We ran PET-OMat-S (machine-learned potential) on Si$_4$GeSn$_3$ [#3] and found that its Debye temperature Θ$_D$ from the average sound velocity is 315.7 K.
We ran DFT-PBE on Pt2Al3 [P-3m1] (at 4 GPa) and found that its D(E) averaged from about 0.2 eV below to about 0.2 eV above E$_F$ is 0.170 states/eV per atom.
When TiTaMo2 [Imm2] (+1% biaxial strain in the (100) plane) is calculated with EAM (force field), the average volume per atom is 16.7 Å^3/atom.
When AuZn$_2$Sn$_2$ intermetallic [#37] (uniaxial [010] strain of +1.5%) is calculated with DFT-PBE, the D(E) averaged from about 0.2 eV below to about 0.2 eV above E$_F$ is 0.390 states/eV per atom and the axial stress under uniaxial loading (tensile positive) is 0.697 GPa.
We ran PBE+D3 on In$_7$AlN$_7$As [#6] and found that its average volume per atom is 16.6 Å^3/atom.
When HfZr$_4$TiN$_6$ (hafnium zirconium titanium nitride) [#8] (under biaxial strain of -1.2% in the (100) plane) is calculated with DFT-PBE, the average volume per atom is 11.5 Å^3/atom.
When HfZr2NbO8 [P2/m] is calculated with MACE-MPA-0 (machine-learned potential), the softest optical mode frequency at q = 0 (negative if unstable) is -194.7 1/cm.
Experimentally, unstrained Si2N2O (Cmc21) has a volume of 11.76 Å³/atom (diffraction). We ran DFT (LDA) on Si2N2O [Cmc21] (+3% biaxial strain in the (001) plane) and found that its average volume per atom is 12.3 Å^3/atom.